Calculated properties

Li2UBr6 (P-31c) was studied in LDA+U (remark: not the ground state), where its net spin moment equals 0.2 μB per atom.

Co2AgSn4 (R-3m) was studied in BEEF-vdW (remark: doubtful: it includes the strain energy of another functional's geometry), where its E_f equals 0.0 eV/atom.

Within DFT-r2SCAN, YLuO3 (R3c) is found to have an average volume per atom of 14 Å³ per atom.

Within PET-OMat-S (machine-learned potential), the (100) surface of Rb2NiS2 (Immm) (10.3 Å film) is found to have a surface formation energy of 0.6 J/m².

Neutral V(Se) (site 2 of 2) in ScSe (scandium monoselenide) (P6_3/mmc) (32-atom host supercell, Sc-rich regime) was studied in SCAN (remark: doubtful: it includes the strain energy of another functional's geometry), where its defect formation enthalpy ΔHf equals 0.9 eV.

P substituting for N in Ba2RhAgN (P4/mmm) (1 in 6) was studied in DFT-HSE06, where its substitution energy equals -0.7 eV.

the CaHgBr2(11-20) surface (R-3m) (14.5 Å thick) was studied in rev-vdW-DF2 (remark: doubtful: it includes the strain energy of another functional's geometry), where its surface formation energy equals 0.4 J/m².

Neutral V(B) (site 5 of 6) in B6As5Sb (Pm) (48-atom supercell, referenced to the pure elements) was studied in DFT-PBEsol, where its defect formation enthalpy ΔHf equals 1.8 eV.

the NbNi2(001) surface (I4/mmm) (3.9 Å thick) was studied in DFT (LDA) (remark: doubtful: it includes the strain energy of another functional's geometry), where its surface formation energy equals 2.9 J/m².

Within DFT-HSE06, Mo(Sn) in α-tin (1/32 substitution) (remark: doubtful: it includes the strain energy of another functional's geometry) is found to have a substitution energy of 3.2 eV.

Within PET-OMat-S (machine-learned potential), CoNi3Cu2 (P3m1) is found to have a B0 of 180 GPa.

Within r2SCAN-L, a neutral Pt vacancy (site 1 of 5) in NbPt12Al3 (P4/mmm) (32-atom cell, from the pure elements) (remark: doubtful: it includes the strain energy of another functional's geometry) is found to have a defect formation enthalpy ΔHf of 1.5 eV.

Within DFT-HSE06, neutral Ge(i) in SrRuGe3 (P6_3/mmc) (30-atom supercell, referenced to the pure elements) (remark: doubtful: it includes the strain energy of another functional's geometry) is found to have a defect formation enthalpy ΔHf of 3.2 eV.

Within DFT-r2SCAN, the Co5NiCu(11-20) surface (R3m) (6.1 Å thick) is found to have a workfunction of 4.5 eV.

Within PET-MAD-S 1.6 (machine-learned potential), neutral In(Rb) in RbIn4 (I4/mmm) (25-atom host supercell, In-rich regime) is found to have a defect formation enthalpy ΔHf of 0.4 eV.

The (001) surface of Hf2Zr3N5 (I4/mmm) (11.3 Å film) was studied in vdW-DF2 (remark: doubtful: it includes the strain energy of another functional's geometry), where its surface formation energy equals 1.3 J/m².

The (001) surface of Pd2Cu2Sn (C2/m) (13.6 Å film) was studied in optB88-vdW (remark: doubtful: it includes the strain energy of another functional's geometry), where its surface formation energy equals 1.5 J/m².

Within DFT-PBEsol, the (10-10) facet of Nb2C (niobium subcarbide) (P-3m1) (5.4 Å thick) is found to have a DOS within ~0.2 eV of EF of 1.043 states/eV per atom.

Se(P) (site 2 of 3) in CuSi2P3 (Cc) (1/18 substitution) was studied in DFT-HSE06, where its substitution energy equals 1.1 eV.

V3Pd6CuAg2 (Cmmm) was studied in LDA (VWN) (remark: doubtful: it includes the strain energy of another functional's geometry), where its alloy formation enthalpy from the P4/mmm parent compounds VPd2Ag and VPd2Cu equals 12.49 meV/atom.

Se(O) (4-fold site) in M'-type yttrium tantalate (doped with 12.5% selenium) was studied in r2SCAN+D3(BJ), where its calculated widest band gap in the vicinity of the Fermi level equals 3.376 eV and its calculated energy gap between occupied and unoccupied states equals 3.376 eV. Experimentally, YTaO4 (P2/c) has an optical gap of 5.1 eV (at an unstated temperature, from absorption and luminescence, on a powder).

Within DFT-r2SCAN, the VNi3(100) surface (Pmmn) (6.1 Å thick) is found to have a mean nearest-neighbour (NN) spacing of 2.404 angstrom, a film thickness measured between the outermost atomic centers of 4.054 angstrom and a shortest interatomic distance d_min of 2.383 angstrom.

Mo2STe3 (Pm) was studied in rev-vdW-DF2, where its E_f equals -0.4 eV/atom.

Ta2InSe2S2 (Cm) was studied in vdW-DF-C09, where its DOS within ~0.4 eV of EF equals 0.394 states/eV per atom.